Computed values

DFT (r2SCAN) predicts that LaNi3PtAl6 (space group Amm2) has a density of states within about 0.4 eV of the Fermi level of 0.408 states/eV per atom.

hybrid DFT (HSE06) gives Ca6In2O (space group Fm-3m, no. 225) (+2% equibiaxial strain in (110)) a volume of 28.7 Å³ per atom.

rev-vdW-DF2 gives In2Ge2O5 (space group P-3m1, no. 164) a lowest optical phonon at the zone centre (negative if imaginary) of -186.5 cm⁻¹, an onset of strong absorption (10 per μm) of 1.713 eV, a reflectance at 589 nm of 29.69 %, a refractive index at 589 nm of 3.225, an extinction coefficient at 589 nm of 0.705 and a refractive index at 193 nm of 1.510.

rev-vdW-DF2 gives CaAl2SnO6 (space group P-3m1, no. 164) a mean electron effective mass of 0.34 electron masses.

MACE-MPA-0 (machine-learned potential) gives Ag2P2S7 (space group C2/m) a volume of 23.9 Å³ per atom.

r²SCAN-L gives Co4Mn3Fe (space group Im-3m, no. 229) (remark: doubtful: it includes the strain energy of another functional's geometry) a formation energy of -0.13 eV per atom.

hybrid DFT (HSE06) predicts that Ca2BiNbO6 (space group C2/m, no. 12) has a formation energy of -2.53 eV per atom.

PET-MAD-S 1.6 (machine-learned potential) gives AGSe (space group P3m1, no. 156) a volume of 21.8 Å³ per atom. As measured, AgGaSe2 (I-42d) has a volume of 24.42 Å³/atom (diffraction).

SCAN+rVV10 gives Al (space group P6/mmm) a density of states within about 0.2 eV of the Fermi level of 0.407 states/eV per atom and a mean Fermi velocity of 14.64 10⁵ m/s.

DFT (PBEsol) predicts that V2WFe2 (space group R-3m) has an elastic constant C13 of 151.3 GPa, an elastic constant C33 of 363.3 GPa, an elastic constant C44 of 107.8 GPa, a largest spin moment on one atom of 1.694 μB, a Poisson's ratio (Hill average) of 0.289 and a longitudinal speed of sound in a polycrystal of 5.974 km/s.

mBEEF predicts that germanium(IV) bromide (space group C2/c, no. 15) (pressure: 8 GPa) has a mean electron effective mass of 1.14 electron masses.

SOGGA gives Tl2CoSnTe4 (space group I-42m, no. 121) a net magnetic moment of 0.00 μB per atom.

PET-OMat-S (machine-learned potential) gives RuTi3Ni4Ge4 (space group P3m1, no. 156) a volume of 13.8 Å³ per atom.

MACE-MPA-0 (machine-learned potential) predicts that BaMgAg2As2O8 (space group P-3, no. 147) has a bulk modulus of 74 GPa.

PET-OMAD-S (machine-learned potential) predicts that Al3B4P5As2 (space group Imm2) has a volume of 15.6 Å³ per atom.

DFT-LDA gives CrRh3 (space group Pm-3m, no. 221) (-1% equibiaxial strain in (001)) a calculated band gap of 0.00 eV.